First-principles data

Experimentally, Cu3NbSe4 (P-43m) has a smallest direct gap of 2.45 eV (powder, optical absorption). sulvanite-type copper niobium selenide was studied in DFT-HSE06, where its calculated minimum direct energy gap equals 2.749 eV.
BaSrHfTiO6 (space group P4/nmm) was studied in r2SCAN0, where its calculated minimum direct energy gap equals 4.396 eV.
HfGeTe4 (space group #36) was studied in HSE06@PBE, where its calculated minimum direct energy gap equals 0.669 eV.
Experiment gives CaO (Fm-3m) a smallest direct gap of 6.88 eV (NaCl type, single crystal, 2 K, direct gap at X point). calcium oxide was studied in DFT (LDA), where its calculated minimum direct energy gap equals 3.868 eV.
Within HSEsol, LiLaNb2O7 (space group I-4m2) is found to have a calculated minimum direct energy gap of 3.287 eV.
Al2AsSb (space group #31) was studied in GW (G0W0 from PBE), where its calculated minimum direct energy gap equals 1.369 eV.
Sb2As2Se3Te3 (space group Pm) (+2.4% uniaxial strain along [100], other dimensions held) was studied in HSE06@PBE, where its calculated minimum direct energy gap equals 0.674 eV.
Within HSE06@PBE, Mo4S3Se4Te (space group Pm) is found to have a calculated minimum direct energy gap of 1.561 eV.
beta-sodium disulfide ((0001) biaxial strain, ε = -0.5%) was studied in GW (G0W0 from PBE), where its calculated minimum direct energy gap equals 2.929 eV.
Within PBE+D3(BJ), HfSSe (space group #160) (under uniaxial strain of -1% in the [1-100] direction) is found to have a calculated minimum direct energy gap of 0.256 eV.
Within DFT-PBEsol, In2ScAlN4 (space group #82) (lattice parameters set to In2GaAlN4 values) is found to have a calculated minimum direct energy gap of 2.101 eV.
Within HSE06@PBE, Ga2AsCl (space group #31) ((001) biaxial strain, ε = +2%) is found to have a calculated minimum direct energy gap of 1.381 eV.
Within HSE03, InGaSe2 (space group #187) is found to have a calculated minimum direct energy gap of 1.106 eV.
SnGeSiS6 (space group Cc) (-2% biaxial strain in the (001) plane) was studied in HSE06@PBE, where its calculated minimum direct energy gap equals 2.894 eV.
Within HSE06@PBE, SnSi3O8 (space group #65) is found to have a calculated minimum direct energy gap of 5.040 eV.
GeSi15 (space group #38) ((010) biaxial strain, ε = -0.8%) was studied in rSCAN, where its calculated minimum direct energy gap equals 0.704 eV.
As measured, Cd0.5Zn0.5S0.5Se0.5 (wurtzite, P63mc) has a band gap of 2.45 eV (film, 300 K, optical transmission). CdZnSSe (space group P3m1) (+2.4% uniaxial strain along [0001]) was studied in LAK, where its calculated minimum direct energy gap equals 1.427 eV.
When unstrained TiO2 (rutile, P42/mnm) is measured, the smallest direct gap is 3.2 eV. rutile titanium dioxide (space group #136) ((100) biaxial strain, ε = +0.75%) was studied in DFT-PBEsol, where its calculated minimum direct energy gap equals 1.797 eV.
Within r2SCAN+rVV10, a 2D sheet of Sc2Ge2Se5 (both in-plane lattice constants changed by +2%) is found to have a calculated minimum direct energy gap of 0.958 eV.
A 2D sheet of BiSbSe3 (uniaxial ε = +1% along the shortest lattice translation) was studied in DFT-PBEsol, where its calculated minimum direct energy gap equals 0.995 eV.
Within DFT-HSE06, Sr2ZrTiO6 (space group #225) is found to have a calculated minimum direct energy gap of 3.929 eV.
When unstrained ZrTiO4 (alloy, Pbcn) is measured, the band gap is 3.65 eV (diffuse reflectance at room temperature). zirconium titanate (space group #65) ((100) biaxial strain, ε = -0.8%) was studied in DFT-r2SCAN, where its calculated minimum direct energy gap equals 2.585 eV.
In experiments on unstrained ZnV2O6 (C2/m), the smallest direct gap is 2.6 eV (powder, diffuse reflectance). brannerite-type ZnV2O6 (space group C2/m) (-2.4% biaxial strain in the (001) plane) was studied in DFT-PBEsol, where its calculated minimum direct energy gap equals 2.357 eV.
In experiments on unstrained PbFCl (P4/nmm), the band gap is 5.2 eV (single crystal, reflection spectroscopy). Within HSE06@PBE, matlockite (PbFCl) (-4.5% [001] uniaxial strain, lateral dimensions fixed) is found to have a calculated minimum direct energy gap of 4.545 eV.
Within DFT-HSE06, ScSi2NbO8 (space group #119) is found to have a calculated minimum direct energy gap of 4.599 eV.
Sc2Al3B3N8 (space group #6) (at a pressure of 4 GPa) was studied in DFT-HSE06, where its calculated minimum direct energy gap equals 3.527 eV.
In2AlP2Sb (space group I-4m2) (+0.75% biaxial strain in the (001) plane) was studied in revPBE, where its calculated minimum direct energy gap equals 0.333 eV.
When unstrained ZrS3 (ZrSe3 type, P21/m) is measured, the smallest direct gap is 2.57 eV (single crystal, E perpendicular to b, optical absorption). zirconium trisulfide (space group #11) ((001) biaxial strain, ε∥ = +2%, ε⊥ = 0) was studied in DFT (LDA), where its calculated minimum direct energy gap equals 1.164 eV.
MgCdTe2 (space group #160) ((0001) biaxial strain, ε = -3%) was studied in GW (G0W0 from PBE), where its calculated minimum direct energy gap equals 2.286 eV.
CdHgCl4 (space group #115) was studied in r2SCAN+D3(BJ), where its calculated minimum direct energy gap equals 2.441 eV.
As measured, unstrained Ta2O5 (Amm2) has a band gap of 4.0 eV (powder, diffuse reflectance). Within PW91, tantalum pentoxide (space group #25) ((001) biaxial strain, ε = +2.4%) is found to have a calculated minimum direct energy gap of 2.413 eV.
Within optB88-vdW, KH2N (space group #138) is found to have a calculated minimum direct energy gap of 2.585 eV.